Calculated properties

| Compound | Space group | System | Method | Remark | Result | experiment |
|---|---|---|---|---|---|---|
| In2GaAlN4 | I-4 | neutral Al-on-Ga antisite, 32-atom cell, from the pure elements | r2SCAN meta-GGA | doubtful: it includes the strain energy of another functional's geometry | formation enthalpy -1.87 eV | - |
| MoHfN2(11-20) | P-6m2 | thickness t = 6.0 Å | PET-OMAD-S (machine-learned potential) | - | surface energy per unit area 1.75 J/m2 | - |
| ordered In0.8Ga0.2Sb | Cm | lead substitutional on indium (PbIn) (site 3 of 4), 1/12 substitution | DFT (PBEsol) | - | cell parameter a 7.915 angstrom; lattice parameter b 4.568 angstrom; c 18.93 angstrom; average bond length at the dopant site (4 nearest neighbors) 2.945 angstrom; change in average atomic volume 1.377 % | - |
| monoclinic zirconia(0 1 0) | - | thickness t = 7.9 Å | DFT (PBE) | - | calculated minimum direct energy gap 2.050 eV | bulk ZrO2 (monoclinic, P21/c): smallest direct gap 5.3 eV (electron energy loss spectroscopy) |
| ordered Al1.5Ga0.5O3 | R3 | cadmium substitutional on gallium (CdGa), 1/4 substitution | PET-OMat-S (machine-learned potential) | - | substitution energy 3.83 eV | - |
| In2Sc2YN5(1 1 0) | C2/m | thickness t = 9.4 Å | DFT (PBE) | - | electron affinity (EA) 3.30 eV | - |
| MoRu2Al | Fm-3m | W substituting for Mo, 1 in 8 | DFT (PBEsol) | doubtful | average DOS within approximately ±0.4 eV of the Fermi level 0.749 states/eV per atom | - |
| 1T-hafnium disulfide | P-3m1 | tin substitutional on hafnium (SnHf), 1/9 substitution | PBE+D3(BJ) | - | cell parameter a 3.610 angstrom; c 5.772 angstrom; average bond length at the dopant site (6 nearest neighbors) 2.576 angstrom; change in average atomic volume 0.888 % | - |
| Nb3NaK2O9 | P3m1 | neutral copper interstitial (Cu_i), 30-atom cell, chemical potentials of the pure elements | DFT (PBEsol) | doubtful: it includes the strain energy of another functional's geometry | formation enthalpy 2.64 eV | - |
| ordered MgIn0.5Al1.5O4 | Cm | neutral oxygen vacancy (VO) (site 7 of 8), 56-atom cell, chemical potentials of the pure elements | r2SCAN meta-GGA | - | formation enthalpy 6.83 eV | - |
| TaMoTe4 | P-6m2 | neutral native tellurium interstitial (Te_i), 24-atom cell, chemical potentials of the pure elements | rev-vdW-DF2 | - | formation enthalpy 2.86 eV | - |
| ordered Mo0.5W0.5Se2 | - | atomically thin sheet | rev-vdW-DF2 | - | valence band maximum below the vacuum level 5.43 eV | - |